G0W0 with the Bethe-Salpeter equation (from r2SCAN) run on sodium hexafluoroarsenate(V) in Fm-3m, No. 225 finished: calculated optical bandgap at the G0W0/BSE level = 8.18 eV, G0W0-BSE energy of the first direct exciton = 8.18 eV, calculated Eb of the optical-gap exciton = 3.53 eV
G0W0 with the Bethe-Salpeter equation (from r2SCAN) run on Cs2NaInH6 in Fm-3m, No. 225 (remark: estimated for the indirect exciton, with the direct one at 3.28 eV) finished: calculated optical bandgap at the G0W0/BSE level = 2.87 eV
G0W0 with the Bethe-Salpeter equation (from r2SCAN) run on RbNaO in P4/nmm (remark: estimated for the indirect exciton, with the direct one at 4.34 eV) finished: calculated optical bandgap at the G0W0/BSE level = 4.21 eV
G0W0 with the Bethe-Salpeter equation (from r2SCAN) run on potassium trichlorocadmate in R-3, No. 148 finished: calculated optical bandgap at the G0W0/BSE level = 5.62 eV, G0W0-BSE energy of the first direct exciton = 5.68 eV, calculated Eb of the optical-gap exciton = 1.03 eV
G0W0 with the Bethe-Salpeter equation (from r2SCAN) run on Na3Mg2PCl4 in R-3m (remark: estimated for the indirect exciton, with the direct one at 4.06 eV) finished: calculated optical bandgap at the G0W0/BSE level = 3.77 eV
G0W0 with the Bethe-Salpeter equation (from r2SCAN) run on Cs3PO3S in P21/m finished: calculated optical bandgap at the G0W0/BSE level = 5.38 eV, G0W0-BSE energy of the first direct exciton = 5.38 eV, calculated Eb of the optical-gap exciton = 0.91 eV
G0W0 with the Bethe-Salpeter equation (from r2SCAN) run on potassium vanadium trioxide in Pbcm, No. 57 finished: calculated optical bandgap at the G0W0/BSE level = 3.47 eV, G0W0-BSE energy of the first direct exciton = 3.47 eV, calculated Eb of the optical-gap exciton = 2.09 eV [experiment: band gap = 3.1 eV (powder, 295 K, diffuse reflectance)]
G0W0 with the Bethe-Salpeter equation (from r2SCAN) run on rubidium chloride in Pm-3m, No. 221 finished: calculated optical bandgap at the G0W0/BSE level = 7.53 eV, G0W0-BSE energy of the first direct exciton = 7.62 eV, calculated Eb of the optical-gap exciton = 0.79 eV [experiment: RbCl (rocksalt, Fm-3m): band gap = 8.2 eV (80 K, direct, Γ15(3/2)-Γ1 interband threshold, optical absorption)]
G0W0 with the Bethe-Salpeter equation (from r2SCAN) run on lithium aluminium sulfate in C2/m, No. 12 (remark: estimated for the indirect exciton, with the direct one at 8.77 eV) finished: calculated optical bandgap at the G0W0/BSE level = 8.52 eV
G0W0 with the Wannier-Mott model (from r2SCAN) run on Na3AlAs2 in Ibam, No. 72 (remark: with the Wannier-Mott model standing in for that equation, estimated for the indirect exciton, with the direct one at 2.17 eV) finished: calculated optical bandgap at the G0W0/BSE level = 2.05 eV
G0W0 with the Bethe-Salpeter equation (from r2SCAN) run on BaBi2O6 in P-31m (remark: estimated for the indirect exciton, with the direct one at 2.79 eV) finished: calculated optical bandgap at the G0W0/BSE level = 2.72 eV [experiment: optical gap = 2.6 eV (diffuse reflectance)]
G0W0 with the Bethe-Salpeter equation (from r2SCAN) run on Na2Te in Fm-3m finished: calculated optical bandgap at the G0W0/BSE level = 3.77 eV, G0W0-BSE energy of the first direct exciton = 3.77 eV, binding energy Eb of the lowest singlet exciton (G₀W₀ bands) = 0.25 eV
G0W0 with the Wannier-Mott model (from r2SCAN) run on YTh2SiN5 in P-4c2, No. 116 (remark: with the binding by the Wannier-Mott model) finished: calculated optical bandgap at the G0W0/BSE level = 2.64 eV
G0W0 with the Bethe-Salpeter equation (from r2SCAN) run on scandium sulphate in R-3c, No. 167 finished: calculated optical bandgap at the G0W0/BSE level = 6.77 eV, G0W0-BSE energy of the first direct exciton = 6.83 eV, calculated Eb of the optical-gap exciton = 1.64 eV
G0W0 with the Bethe-Salpeter equation (from r2SCAN) run on perovskite caesium calcium fluoride finished: calculated optical bandgap at the G0W0/BSE level = 10.18 eV, G0W0-BSE energy of the first direct exciton = 10.18 eV, calculated Eb of the optical-gap exciton = 1.22 eV
G0W0 with the Bethe-Salpeter equation (from r2SCAN) run on KNb(BO3)2 in R-3, No. 148 finished: calculated optical bandgap at the G0W0/BSE level = 3.94 eV, G0W0-BSE energy of the first direct exciton = 3.94 eV, calculated Eb of the optical-gap exciton = 1.20 eV